Calculated properties

Crystal & Symmetry & Case & measured & Functional & Volume [Å^3/atom] \\
\hline
CdMn2ZnTe4 & Cm & +2% biaxial strain in the (001) plane & - & MACE-MPA-0 (machine-learned potential) & 33.7 \\
Ti (titanium) & Fm-3m & - & Ti (P63/mmc): volume 17.66 Å³/atom (diffraction) & PBEsol & 16.7 \\